Simulation summary

[PET-OMat-S (machine-learned potential)] Mn2Zr2CSi2 (I4/mmm): K0 = 155 GPa
[vdW-DF-C09] rhombohedral C2 Li1 O6 V1 (R-3): near-Fermi-level density of states (DOS, window half-width ≈ 0.2 eV) = 0.529 states/eV per atom, near-EF spin polarization = 100 %, maximum atom-resolved spin moment = 1.836 μB
[PBEsol] triclinic As1 B5 P2 Sb2 (P1), P1 order with 56% unlike pairs: static dielectric constant = 11.2
[PBEsol] rhombohedral Al4 Co1 Cu1 Nb2 (R-3m): cell volume per atom = 14.4 Å³ per atom
[PBEsol] tetragonal K1 Na2 O4 V1 (I-42m): theoretical minimum direct energy gap = 3.845 eV
[LDA] tetragonal Bi1 Co2 Ga1 Nb2 (I-42d): E_form = -0.26 eV atom⁻¹
[r2SCAN] K2ZrTaN6 (Fm-3m): cell volume per atom = 15.0 Å³ per atom
[TPSS] orthorhombic Cr1 Si6 V2 (C222) (remark: doubtful: it includes the strain energy of another functional's geometry): E_form = -0.51 eV atom⁻¹
[LDA] hexagonal zinc telluride (P6_3mc), +2% uniaxial strain along [11-20]: cell volume per atom = 28.1 Å³ per atom [experimental value: unstrained ZnTe (P63mc): volume = 27.59 Å³/atom (diffraction)]
[PBEsol] tetragonal ordered Si0.5Ge0.5S2 (I-4), -3% biaxial strain in the (100) plane (remark: doubtful): orientationally averaged effective hole mass (harmonic average) = 0.957 m0
[r2SCAN] HgMn6Se7 (I-4m2): calculated density = 4.862 g/cm³, average nearest-neighbor distance ⟨dNN⟩ = 2.569 angstrom, unit cell dimension a = 4.220 angstrom, unit-cell parameter c = 41.54 angstrom, average distance from the Se site to its 4 nearest neighbors = 2.580 angstrom
[PBEsol] tetragonal Cu1 Pd1 Zr2 (P4/mmm): cell volume per atom = 17.4 Å³ per atom
[r2SCAN] cubic Ca1 F6 Mo1 (Fm-3m): calculated density = 2.782 g/cm³, average nearest-neighbor distance ⟨dNN⟩ = 1.997 angstrom, unit cell dimension a = 8.420 angstrom, average distance from the Mo site to its 6 nearest neighbors = 1.961 angstrom
[HSE06] monoclinic Li1 O8 P3 (C2/m) (remark: doubtful: it relaxed to a cell whose proportions differ from the given one's by over 8%): theoretical band gap = 6.93 eV
[r2SCAN+D3(BJ)] triclinic C5H6N2O5 (P-1), -2.4% biaxial strain in the (001) plane: maximum first-shell bond length around carbon = 1.493 angstrom, strain along the (001) plane normal = 2.122 %
[rVV10] orthorhombic carbon dioxide (Pnma), at 4 GPa: theoretical band gap = 6.56 eV
[MS0] CsCl-type IrGa: E_form = -0.40 eV atom⁻¹ [experimental value: formation enthalpy = -86.6 kJ/mol (give or take 0.019, by direct synthesis calorimetry)]
[LAK] trigonal C3 Y2 Zr1 (P-3m1) (remark: doubtful: it includes the strain energy of another functional's geometry): E_form = -0.33 eV atom⁻¹
[PET-OMat-S (machine-learned potential)] tetragonal Mo5 Ti3 (P4/mmm): elastic constant C11 = 273.7 GPa, elastic constant C12 = 133.3 GPa, elastic constant C13 = 137.9 GPa, elastic constant C33 = 251.1 GPa, elastic constant C44 = -13.76 GPa
[LDA] hexagonal C1 Ga1 Hf1 Mn1 (P-6m2), spins ferromagnetic (remark: doubtful): E_form = -0.41 eV atom⁻¹
[HSE06] tetragonal Ga1 Ge1 Pt6 (I-42m), +0.8% biaxial strain in the (001) plane: cell volume per atom = 15.1 Å³ per atom
[PBEsol+DMFT] rhombohedral Li1 Mn1 Ru2 (R-3m): largest long-lived d-shell local moment in the paramagnetic state = 1.422 μB, maximum equal-time d-shell moment = 2.425 μB, mass enhancement factor = 2.190
[LDA] monoclinic Cd1 I1 Sb1 (P2_1/m) (remark: doubtful: the gap is so narrow that the bands may be crossed or inverted): theoretical minimum direct energy gap = 0.060 eV
[TPSS] SnSi7 (P-4m2): theoretical band gap = 0.33 eV
[DD-RSH-CAM] moissanite-6H (silicon carbide), +1.8% shear strain between [11-20] and [1-100]: theoretical minimum direct energy gap = 4.335 eV [experimental value: unstrained SiC (3C, F-43m): smallest direct gap = 5.8 eV (X5v-X1c critical point transition, assigned with band calculation, reflectivity)]
[PET-OMat-S (machine-learned potential)] In8Al (I4/mmm): cell volume per atom = 26.6 Å³ per atom
[r2SCAN-L] monoclinic As1 B2 Sb1 (Cm), +3% uniaxial strain along [100]: CBM effective mass = 0.30 m0
[PBEsol+SOC] NpFe2Ge2 (I4/mmm) (remark: doubtful): magnetic moment per atom = 0.01 μ_B/atom
[PBEsol] rhombohedral Hf3 Li1 Pt1 Zr3 (R3) (remark: without LO-TO splitting): highest optical phonon frequency at Γ = 400 1/cm
[PBEsol] rhombohedral As3 Ga1 In6 P4 (R3m): cell volume per atom = 25.8 Å³ per atom
[r2SCAN+D3(BJ)] monoclinic Ga3 In3 Se4 Te2 (Cm): orientationally averaged effective hole mass (harmonic average) = 0.255 m0
[r2SCAN+D3(BJ)] orthorhombic C5H10CdN4O4S2 (P2_12_12_1), at 6 GPa: unit cell dimension a = 7.918 angstrom, cell length b = 8.810 angstrom, unit-cell parameter c = 13.56 angstrom, calculated density = 2.575 g/cm³, average nearest-neighbor distance ⟨dNN⟩ = 1.204 angstrom, d_min(C–first shell) = 1.082 angstrom